Experimentally, unstrained RuGe (B20 cubic, P213) has a band gap of 0.15 eV (ceramic, electrical resistivity).
Task: estimate the HSE06 result for B20 RuGe (+1.5% equibiaxial strain in (111)).
Answer: computed band gap 0.6 eV

Task: estimate the r2SCAN result for YIr2Zn (space group R3m) (on the lattice of YCo2Zn).
Answer: density of electronic states g(E) within roughly 0.2 eV on either side of the Fermi level 0.885 states/eV per atom and ⟨v_F⟩ 2.759 10⁵ m/s